We ran r²SCAN on BN₆P₃ in P6₃/m, no. 176 and found that its volume per atom is 11 Å3/atom.

When Hf₂SbTe in P-6m2, no. 187 is calculated with rev-vdW-DF2, the volume per atom is 24 Å3/atom.

When Al₂BaLaO₆ in P4/mmm, no. 123 is calculated with r²SCAN, the volume per atom is 11 Å3/atom.

We ran r²SCAN+rVV10 on hafnium pentatelluride in Cmcm, no. 63 and found that its volume per atom is 34 Å3/atom. Measurements on it find a volume of 32.95 Å³/atom (diffraction).

When ScIr2Al in Fm-3m is calculated with r²SCAN, the volume per atom is 15 Å3/atom.

When AlInO₄Si in P2₁/c, no. 14 is calculated with r²SCANh, the volume per atom is 15 Å3/atom.

We ran PBEsol on AgAuSc in I4mm, no. 107 and found that its volume per atom is 18 Å3/atom.

When GaRhTh in P-62m, no. 189 is calculated with r²SCAN+rVV10, the volume per atom is 20 Å3/atom.

When Nb₆PbSb in Pm-3, no. 200 is calculated with r²SCAN, the volume per atom is 19 Å3/atom.

We ran r²SCAN on CsCl-type InLa in Pm-3m, no. 221 and found that its volume per atom is 31 Å3/atom.

We ran r²SCAN on BaHg₂Na₃ in P6/mmm, no. 191 and found that its volume per atom is 31 Å3/atom.

We ran r²SCAN+rVV10 on CeO₄Th in P4/mmm, no. 123 and found that its volume per atom is 14 Å3/atom.

When magnesium orthotitanate in Cmmm, no. 65 is calculated with r²SCAN, the volume per atom is 11 Å3/atom.

We ran rev-vdW-DF2 on BaH₄KLi in I4mm, no. 107 and found that its volume per atom is 16 Å3/atom.

We ran r²SCAN+rVV10 on Cr₂NiS₂Se₂ in C2/m, no. 12 and found that its volume per atom is 17 Å3/atom.

We ran r²SCAN+rVV10 on ordered ZnI₁.₅Cl₀.₅ in P222₁, no. 17 and found that its volume per atom is 34 Å3/atom.

When Hf₆Pb₂Ru in P-62m, no. 189 is calculated with r²SCAN, the volume per atom is 22 Å3/atom.

We ran r²SCAN on GaLa₃O₆ in Cmc2₁, no. 36 and found that its volume per atom is 16 Å3/atom.

When BaGe₃Pd in I4mm, no. 107 is calculated with r²SCAN, the volume per atom is 22 Å3/atom.

We ran r²SCAN on K₂O₃Pb₂ in R32, no. 155 and found that its volume per atom is 23 Å3/atom. In experiments on K2O3Pb2 (I213), the volume is 21.31 Å³/atom (diffraction).

We ran r²SCAN+rVV10 on OPb₄Se₃ in P4/nmm, no. 129 and found that its volume per atom is 27 Å3/atom.

When BaNb2O6 in P-3 is calculated with r²SCAN, the volume per atom is 16 Å3/atom. Measurements on BaNb2O6 (P21/c) find a volume of 13.86 Å³/atom (diffraction).

When CaCu₂Zn₃ in P6/mmm, no. 191 is calculated with PBEsol, the volume per atom is 16 Å3/atom.

When AlF₆LiNa₂ in I4₁22, no. 98 is calculated with r²SCAN+rVV10, the volume per atom is 11 Å3/atom. Experiment gives AlF6LiNa2 (P21/c) a volume of 10.63 Å³/atom (293 K, diffraction).

When B₃C₃La in Amm2, no. 38 is calculated with r²SCAN, the volume per atom is 12 Å3/atom.

We ran r²SCAN on GaPtSe in P2₁/c, no. 14 and found that its volume per atom is 19 Å3/atom.

When B₄MoOs in Pmma, no. 51 is calculated with r²SCAN, the volume per atom is 9 Å3/atom.

When B₄Co₄Gd in P4₂/n, no. 86 is calculated with r²SCAN, the volume per atom is 10 Å3/atom.

When antiperovskite CInSc₃ is calculated with r²SCAN, the volume per atom is 19 Å3/atom.

We ran r²SCAN on IrTc in Pmma, no. 51 and found that its volume per atom is 14 Å3/atom.

When CaIn₂Pt in Cmcm, no. 63 is calculated with r²SCAN, the volume per atom is 23 Å3/atom.

When Ga₂MgTe₄ in I-4, no. 82 is calculated with r²SCAN+rVV10, the volume per atom is 32 Å3/atom.